Calculated properties

Calculations on rhombohedral ZnGePAs (R3m) with revPBE (remark: doubtful: it includes the strain energy of another functional's geometry) yield a formation energy per atom of -0.1 eV/atom.
Calculations on rhombohedral Na5CuSb2 (R-3m) with PBE+D3(BJ) (remark: doubtful: the gap is so narrow that the bands may be inverted) yield an orientationally averaged effective hole mass (harmonic average) of 0.392 m₀.
Calculations on the (11-20) surface of HfZrC2 (R-3m) (9.9 Å film) with PBE yield a density of states N(E) averaged over approximately EF ± 0.2 eV of 0.320 states/eV per atom.
With r2SCAN, we obtain for orthorhombic TaNbO5 (Amm2) a volume of 14 Å³ per atom.
With PBE+D3(BJ), we obtain for an isolated sheet of hexagonal VPBr (P6_3mc) (2L) a magnetic moment of 0.1 μB per atom.
Calculations on SnSi5C6 (Cm) with PBEsol yield a lattice parameter along the a axis of 16.45 angstrom, a cell length b of 3.158 angstrom and a c of 5.480 angstrom.
With WC, we obtain for a (001)-oriented surface of scheelite SrWO4 (I4_1/a) (8.9 Å thick film) an EA of 2.6 eV.
With PBE+D3(BJ), we obtain for rhombohedral Ge2WCrTe6 (R3) a volume of 26 Å³ per atom.
With RPBE, we obtain for an isolated sheet of InGaS2 an EA of 4.1 eV.
With PBEsol, we obtain for Bi substituting for Ru in RuIrO4 (P-421m) (1 in 4) a substitution energy E_sub of 1.6 eV.
Calculations on a (100)-oriented surface of orthorhombic SnGeO4 (Cmmm) (12.9 Å thick film) with HSE06@PBE yield an EA of 7.0 eV.
Calculations on Rb2SnClI5 (I4mm) with MACE-MPA-0 (machine-learned potential) yield a volume of 45 Å³ per atom.
With PET-OMAD-S (machine-learned potential), we obtain for tetragonal BaCuGaP2 (I-4m2) a bulk elastic modulus of 61 GPa.
With PBE, we obtain for the (010) surface of PdNiGeSi (Pmn21) (17.2 Å film) an E_surf of 1.3 J m-2.
Calculations on triclinic NbTaV2Se8 (P-1) with r2SCAN yield a crystal density of 6.492 g/cm^3, a mean nearest-neighbour (NN) spacing of 2.535 angstrom, a lattice parameter along the a axis of 6.411 angstrom, a cell length b of 6.669 angstrom, a c of 6.681 angstrom and a mean separation ⟨d⟩ between vanadium and its 6 closest neighbors of 2.552 angstrom.
Calculations on La2B3C (Amm2) with PBEsol yield a formation energy per atom of 0.3 eV/atom.
Calculations on a (010)-oriented surface of monoclinic Mg3ZnCd2Te6 (Cm) (6.8 Å thick film) with r2SCAN yield a theoretical band gap Eg of 2.3 eV.
With PBE, we obtain for cubic perovskite CsHgF3 a GH of 16.61 GPa, a VRH Young's modulus of 44.79 GPa, a C11 of 80.56 GPa, a C12 of 33.71 GPa and a C44 of 13.15 GPa.
Calculations on a neutral Se vacancy in CuSe2 (Pa-3) (24-atom cell, Se-rich) with PBE (remark: doubtful: it includes the strain energy of another functional's geometry) yield a formation energy E_f of 0.5 eV.
Calculations on a neutral hydrogen interstitial defect in tetragonal ZrN (I4/mmm) (-0.75% biaxial (001) strain, 32-atom supercell, Zr-rich conditions) with LDA (remark: doubtful: it includes the strain energy of another functional's geometry) yield a formation energy E_f of 1.0 eV.
With MACE-MPA-0 (machine-learned potential), we obtain for orthorhombic Si2GeN4 (Imma) a formation energy per atom of -0.6 eV/atom.
Calculations on In2GaB3N3P3 (P31m) with r2SCAN yield a bulk elastic modulus of 148 GPa.
Calculations on monoclinic HfSnGeSi3N8 (Pm) with PET-MAD-S 1.6+D3(BJ) (machine-learned potential) yield a volume of 12 Å³ per atom.
With PBE, we obtain for the neutral tellurium vacancy (next to 2 Sn and 1 Zr) in a sheet of ZrSnTe4 (36-atom simulation cell) a vertical distance between the top and bottom atoms of 3.816 angstrom, a mean outward displacement of first-shell atoms from the defect site of 0.322 angstrom and a largest displacement of a host atom of 0.460 angstrom.
With r2SCAN+D3(BJ), we obtain for a sheet of Ge2AsP (Cm) (1 layer) a VBM depth below vacuum of 5.6 eV.
With PBEsol+D3, we obtain for a neutral P-on-Sb antisite in Al4PAs2Sb (Pmm2) (32-atom cell, from the pure elements) (remark: doubtful: it includes the strain energy of another functional's geometry) a formation energy E_f of -0.8 eV.
With PBEsol, we obtain for the (010) surface of TiGeSi (C2/c) (12.5 Å film) a mean nearest-neighbour (NN) spacing of 2.549 angstrom, a distance between the top and bottom atomic planes of the slab of 11.64 angstrom and a shortest interatomic contact of 2.514 angstrom.
Calculations on a (001)-oriented slab of AgCl (≈11 Å thick, Ag → Na substitution at the outermost Ag sites) with PBE0@PBE yield a VBM depth below vacuum of 6.2 eV.
Calculations on the (110) surface of Lu2Si2O7 (C2/m) (10.6 Å film) with PBEsol yield a theoretical band gap Eg of 4.1 eV. When bulk Lu2Si2O7 (C2/m) is measured, the optical gap is 7.15 eV (10 K, exciton peak in synchrotron VUV luminescence excitation).
Calculations on a (010)-oriented surface of orthorhombic VW3Si8 (Immm) (7.9 Å thick film) with PBE yield a density of states N(E) averaged over approximately EF ± 0.2 eV of 0.692 states/eV per atom.
With LDA, we obtain for beta-Si3N4 (P63/m) a volume of 10 Å³ per atom. When it is measured, the volume is 10.39 Å³/atom (200 K, diffraction).
With PW91, we obtain for a (001)-oriented surface of orthorhombic WGeSi (Cmcm) (4.6 Å thick film) a density of states N(E) averaged over approximately EF ± 0.2 eV of 0.883 states/eV per atom.